Within hybrid DFT (HSE06), cubic F6GaRb3 (#225) is found to have a computed least direct gap of 8.17 eV.

Within DFT (r2SCAN), orthorhombic CoGaY (#62) is found to have a computed band gap of 0.00 eV.

Within revTPSS, C54 TiSi2 (Fddd) is found to have a formation energy of -0.71 eV/atom. When it is measured, the formation enthalpy is -171 kJ/mol, or -0.591 eV/atom (solute-solvent drop calorimetry).

chalcopyrite lithium gallium telluride (#122) was studied in hybrid DFT (HSE06), where its computed least direct gap equals 2.57 eV. When it is measured, the band gap is 2.31 eV (chalcopyrite).